- AgCu₂PS₄ (Pmn2₁, No. 31), uniaxial strain ε = +0.8% along [010]: evGW@r²SCAN calculated band gap 2.22 eV
- ordered ZnSe₀.₄S₀.₄Te₀.₂ (Imm2, No. 44): DD-r²SCANH calculated band gap 2.54 eV
- YClBr2 (C2/m), +0.75% biaxial strain in the (001) plane: HSE06+D3 calculated band gap 5.33 eV
- ε-InSe, shear strain of +1.12% between the [1-100] and [0001] directions: DD-RSH-CAM calculated band gap 1.50 eV [expt.: unstrained InSe (P-6m2): band gap = 1.31 eV (4 K, near-band-edge photoluminescence peak)]